| Formula | Space group | Case | Functional | Remark | DFT-LDA atomic volume [Å³ per atom] | Energy of formation ΔEf (DFT-LDA) [eV atom⁻¹] | experimental value |
|---|---|---|---|---|---|---|---|
| monoclinic nickel diphosphide | - | compare: structure | DFT (LDA) | - | 13.90 | -0.456 | volume = 14.50 Å³/atom (diffraction), formation enthalpy = -129 kJ/mol, or -0.4457 eV/atom (powder, thermochemical tables) |
| ErRu3Si2 | Imma | compare: mixture | DFT (LDA) | 4f levels left out | 15.13 | -0.677 | - |
| Ga2LiRh3 | P-3m1 | compare: mixture | DFT (LDA) | - | 12.53 | -0.669 | - |